ScLiCs2Cl6 (R-3m, #166), (10-10) in-plane biaxial strain of +3.6% by PET-MAD-S 1.6 (machine-learned potential) → atomic volume 29.1 A^3/atom [measured: unstrained ScLiCs2Cl6 (R-3m): volume = 27.66 Å³/atom (diffraction)]